DFT results

Crystal & Symmetry & Functional & Computed band gap E$_g$ [eV] & expt. \\
\hline
Ga$_2$Cu$_2$Ca$_5$As$_4$S$_2$ & No. 160 & DD-r²SCANH with spin-orbit coupling & 0.5 & - \\
tin telluride SnTe & No. 87 & DFT-HSE06 & 0.2 & SnTe (Fm-3m): band gap 0.2 eV \\
nickel cobalt telluride Ni$_3$CoTe$_8$ & No. 51 & DFT-r2SCAN & 0.0 & - \\
Mg$_5$Rb$_5$CsBr$_2$Cl$_{14}$ & No. 107 & evGW0 & 8.0 & - \\
cobalt gold germanide CoAu$_2$Ge$_2$ & No. 164 & DFT-r2SCAN & 0.0 & - \\
NaInTe2 & I-42d & HSE06+D3 & 2.2 & - \\
Tl2GeO3 & P63/m & DFT-r2SCAN & 2.8 & - \\
monoclinic InSe & C2/m & HSE06 with spin-orbit coupling & 1.6 & InSe (phase not stated): band gap 1.2 eV (approximate) \\
ZnTeO$_4$ & No. 14 & DFT-HSE06 & 2.5 & - \\
Li$_{2}$RbCs$_{2}$Te$_{2}$ & P4/nmm, no. 129 & DFT-HSE06 & 0.0 & - \\
thallium lanthanum gallium oxide TlLa$_8$Ga$_{15}$O$_{36}$ & No. 6 & r²SCANh & 3.8 & - \\
magnesium titanium tin oxide Mg$_2$TiSnO$_6$ & No. 146 & DFT-HSE06 & 4.9 & - \\
CsY2AsTe2 & P-3m1 & DFT-HSE06 & 0.8 & - \\
Li3Al3SbAsTe2Br2 & Pmm2 & DFT-HSE06 & 1.9 & - \\
Co$_8$AgLi$_7$C$_{32}$O$_{32}$ & No. 160 & DFT-HSE06 & 4.7 & - \\
Ti4In2GaC2 & P63/mmc & DFT-r2SCAN & 0.0 & - \\